Simulation summary

Within DFT-r2SCAN, a substitutional Si impurity at the As site (Si_As) in InGa3P3As [R3m] (1-in-4 replacement) is found to have a cell parameter a of 3.941 Å, a c-axis lattice parameter of 39.38 Å, a ⟨d⟩ from the doped site to its 4 NNs of 2.477 Å and a per-atom volume change ΔV/V0 of -0.500 %.

A substitutional I impurity at the Cl site (I_Cl) (next to 1 Au) in tetragonal double perovskite Cs2AgAuCl6 (1-in-18 replacement) was studied in DFT-r2SCAN, where its cell parameter a equals 7.372 Å, its c-axis lattice parameter equals 11.21 Å and its per-atom volume change ΔV/V0 equals 2.919 %.

Nb2Ni3 [C2/m] was studied in DFT-r2SCAN, where its cell parameter a equals 8.611 Å, its unit cell dimension b equals 3.668 Å, its c-axis lattice parameter equals 6.046 Å, its density ρ equals 8.951 g/cc, its mean nearest-neighbour (NN) spacing equals 2.550 Å and its Nb–neighbour distance averaged over the 12 closest atoms equals 2.691 Å.

Within DFT-r2SCAN, a substitutional Sn impurity at the In site (Sn_In) (next to 12 Cu, 3 Hf and 1 In) in HfCu8In3 [Cm] (1-in-9 replacement) is found to have a cell parameter a of 8.595 Å, a unit cell dimension b of 4.969 Å, a c-axis lattice parameter of 8.655 Å, a ⟨d⟩ from the doped site to its 16 NNs of 2.956 Å and a per-atom volume change ΔV/V0 of 0.178 %.

Within DFT-PBEsol, a film, in (110) orientation, of ScZr4N5 (~10 Å slab cut parallel to the {210} planes of the cubic parent structure) is found to have a cell parameter a of 4.528 Å, a unit cell dimension b of 10.14 Å, a mean nearest-neighbour (NN) spacing of 2.163 Å and a distance between the outermost atomic planes of 9.056 Å.

A substitutional W impurity at the Ti site (W_Ti) (site 5 of 5) in Hf2ZrTi5N8 [R3m] (with 6.67% tungsten) was studied in DFT-r2SCAN, where its cell parameter a equals 3.088 Å, its c-axis lattice parameter equals 60.24 Å, its ⟨d⟩ from the doped site to its 6 NNs equals 2.187 Å and its per-atom volume change ΔV/V0 equals 0.102 %.

Within DFT-r2SCAN, Ca4InSb [P4/mmm] is found to have a cell parameter a of 5.345 Å, a c-axis lattice parameter of 7.525 Å, a density ρ of 3.066 g/cc, a mean nearest-neighbour (NN) spacing of 3.242 Å and a closest atom–atom distance of 3.228 Å.

Within DFT-r2SCAN, CaLaPdAg [Pm] is found to have a cell parameter a of 4.046 Å, a unit cell dimension b of 4.468 Å, a c-axis lattice parameter of 6.113 Å, a density ρ of 6.262 g/cc, a mean nearest-neighbour (NN) spacing of 3.001 Å and an Ag–neighbour distance averaged over the 9 closest atoms of 3.101 Å.

Within DFT-r2SCAN, a freestanding sheet of Ta5Te2 is found to have a cell parameter a of 3.458 Å and a distance between the outermost atomic planes of 9.203 Å.

A substitutional Pb impurity at the In site (Pb_In) in Mg2AgInTe4 [I-42m] (1-in-5 replacement) was studied in DFT-r2SCAN, where its cell parameter a equals 6.532 Å, its c-axis lattice parameter equals 12.87 Å, its ⟨d⟩ from the doped site to its 4 NNs equals 3.008 Å and its per-atom volume change ΔV/V0 equals 1.080 %.

Ag2HgSiSe2Te2 [C2] was studied in DFT-r2SCAN, where its cell parameter a equals 13.59 Å, its unit cell dimension b equals 6.103 Å and its c-axis lattice parameter equals 6.066 Å.

Within DFT-r2SCAN, a sheet of InSbSe3 is found to have a cell parameter a of 4.019 Å and a distance between the outermost atomic planes of 6.548 Å.

P substituting for S in Cd3STe2 [Imm2] (1 in 5) was studied in DFT-r2SCAN, where its cell parameter a equals 4.447 Å, its unit cell dimension b equals 13.44 Å, its c-axis lattice parameter equals 6.342 Å, its ⟨d⟩ from the doped site to its 4 NNs equals 2.506 Å and its per-atom volume change ΔV/V0 equals -0.124 %.

Within DFT-r2SCAN, Se substituting for I in Rb3OI [Pm-3m] (1 in 8) is found to have a cell parameter a of 5.547 Å, a ⟨d⟩ from the doped site to its 12 NNs of 3.740 Å and a per-atom volume change ΔV/V0 of -1.550 %.

Within DFT-HSE06, Sr2HgO2Br2 [C2/m] is found to have a cell parameter a of 12.01 Å, a unit cell dimension b of 4.051 Å and a c-axis lattice parameter of 8.141 Å.

Within DFT-PBEsol, Pd2Au3Sn2 [C2/m] is found to have a cell parameter a of 9.226 Å, a unit cell dimension b of 3.499 Å, a c-axis lattice parameter of 7.725 Å, a density ρ of 13.88 g/cc, a mean nearest-neighbour (NN) spacing of 2.752 Å and a conventional-cell β of 92.46 °.

Na4NiTeO6 [P-1] was studied in DFT-r2SCAN, where its cell parameter a equals 5.396 Å, its unit cell dimension b equals 5.633 Å and its c-axis lattice parameter equals 9.529 Å. Experimentally, it has a = 5.405, b = 5.668, c = 9.565 Å (293 K, X-ray diffraction, on the paper's own axes).

MgP4 [P-1] was studied in DFT-r2SCAN, where its cell parameter a equals 5.104 Å, its unit cell dimension b equals 5.175 Å and its c-axis lattice parameter equals 7.560 Å.

Within DFT-r2SCAN, Nb5WC2N4 [Imm2] is found to have a cell parameter a of 2.964 Å, a unit cell dimension b of 17.18 Å and a c-axis lattice parameter of 5.129 Å.

Within DFT-HSE06, AlSnO3 [P-31m] is found to have a cell parameter a of 4.963 Å, a c-axis lattice parameter of 6.440 Å, a density ρ of 4.681 g/cc, a mean nearest-neighbour (NN) spacing of 1.911 Å and a closest atom–atom distance of 1.897 Å.

Within DFT-r2SCAN, a substitutional vanadium impurity at the Si site in TaSi2 [P3212] (1-in-18 replacement) is found to have a cell parameter a of 4.770 Å, a c-axis lattice parameter of 6.625 Å, a ⟨d⟩ from the doped site to its 14 NNs of 2.837 Å and a per-atom volume change ΔV/V0 of 0.610 %.

CaRhZn [Pnma] was studied in DFT-r2SCAN, where its cell parameter a equals 7.127 Å, its unit cell dimension b equals 4.382 Å, its c-axis lattice parameter equals 7.318 Å, its density ρ equals 6.056 g/cc, its mean nearest-neighbour (NN) spacing equals 2.694 Å and its closest atom–atom distance equals 2.545 Å.

A substitutional Pt impurity at the Li site (Pt_Li) in Na2Li2RuO4 [C2/m] (1-in-6 replacement) was studied in DFT-r2SCAN (remark: not the ground state), where its cell parameter a equals 10.89 Å, its unit cell dimension b equals 3.142 Å, its c-axis lattice parameter equals 7.645 Å, its ⟨d⟩ from the doped site to its 4 NNs equals 2.301 Å and its per-atom volume change ΔV/V0 equals 3.328 %.

Within DFT-r2SCAN, Ba3YSb3 [C2/c] is found to have a cell parameter a of 10.70 Å, a unit cell dimension b of 13.73 Å and a c-axis lattice parameter of 8.651 Å.

MgYPt2 [Fm-3m] was studied in DFT-r2SCAN, where its cell parameter a equals 6.689 Å.

Within DFT-r2SCAN, La6IrCo [R-3] is found to have a cell parameter a of 6.887 Å and a c-axis lattice parameter of 19.99 Å.

Within DFT-r2SCAN, Cd substituting for Cu in Y2ScNiCu2Al3 [Amm2] (1 in 8) is found to have a cell parameter a of 4.000 Å, a unit cell dimension b of 11.94 Å, a c-axis lattice parameter of 6.889 Å, a ⟨d⟩ from the doped site to its 9 NNs of 2.924 Å and a per-atom volume change ΔV/V0 of 1.679 %.

Within DFT-HSE06, a substitutional As impurity at the N site (As_N) (next to 2 P) in wurtzite-derived Mg2PN3 (1-in-18 replacement) is found to have a cell parameter a of 9.672 Å, a unit cell dimension b of 5.702 Å, a c-axis lattice parameter of 4.970 Å, a ⟨d⟩ from the doped site to its 2 NNs of 2.159 Å and a per-atom volume change ΔV/V0 of 6.268 %.

Sr5Al6 [P-6m2] was studied in DFT-r2SCAN, where its cell parameter a equals 5.832 Å and its c-axis lattice parameter equals 10.81 Å.

Y5RuAg4 [P4/mmm] was studied in DFT-r2SCAN, where its cell parameter a equals 3.545 Å, its c-axis lattice parameter equals 18.23 Å, its density ρ equals 7.082 g/cc, its mean nearest-neighbour (NN) spacing equals 3.078 Å and its closest atom–atom distance equals 2.986 Å.

IrCo4 [I4/mmm] was studied in DFT-PBEsol, where its cell parameter a equals 2.561 Å, its c-axis lattice parameter equals 17.10 Å, its density ρ equals 12.67 g/cc, its mean nearest-neighbour (NN) spacing equals 2.463 Å and its closest atom–atom distance equals 2.438 Å.

Within DFT-r2SCAN, ZrTa2Fe3 [P4/mmm] is found to have a cell parameter a of 3.087 Å, a c-axis lattice parameter of 9.414 Å, a density ρ of 11.49 g/cc, a mean nearest-neighbour (NN) spacing of 2.650 Å and a closest atom–atom distance of 2.611 Å.